Simulation summary

LiFe<sub>4</sub>N<sub>4</sub> (space group P-43m), (1 1 1) surface plane by r²SCAN => surface energy 0.8 J/m2
MgCdZnO3 (space group P3m1) by r²SCAN => volume 12 Å³/atom
cubic Sr<sub>2</sub>Si by r²SCAN => volume 37 Å³/atom [experimental value: Sr2Si (Pnma): volume 33.35 Å³/atom (diffraction)]
La<sub>2</sub>FeS<sub>4</sub> (space group P2<sub>1</sub>/c) by r²SCAN+rVV10 => calculated least direct gap 0.67 eV
NaSrOsTcO<sub>6</sub> (space group R3) by r²SCAN => formation energy -1.9 eV/atom
Ag<sub>2</sub>PbBi<sub>2</sub>Te<sub>2</sub> (space group R-3m) by r²SCANh => density 7.74 g/cm³, energy above competing phases 70 meV/atom
Ni<sub>3</sub>Te<sub>5</sub> (space group P6<sub>3</sub>/mmc) by r²SCAN+rVV10 => volume 22 Å³/atom
La<sub>4</sub>CuMn<sub>3</sub>P<sub>3</sub>O<sub>4</sub>Te (space group Pmm2) by r²SCAN => formation energy -2.2 eV/atom
TiTaCr (space group C2/m), no spin by r²SCAN => formation energy 0.1 eV/atom
PdOsS<sub>3</sub> (space group Pca2<sub>1</sub>) by r²SCAN+rVV10 => volume 15 Å³/atom
MnVN (space group P4/nmm) by r²SCAN => bulk modulus 173 GPa
BaGa<sub>2</sub>BiAs (space group P2<sub>1</sub>/m) by r²SCAN+rVV10 => calculated band gap 0.0 eV
Cd6BeCoCr16S32 (space group Pmm2) by r²SCAN => shear modulus 38 GPa, Young's modulus 100 GPa
SrV<sub>3</sub>NSe<sub>4</sub> (space group Pmmn) by r²SCAN => magnetic moment 0.0 μB/atom
Au<sub>2</sub>SnO<sub>4</sub> (space group I-4m2) by r²SCAN+rVV10 => volume 17 Å³/atom
Mn3PdF8 (space group P2) by r²SCAN+U => magnetic moment 0.2 μB/atom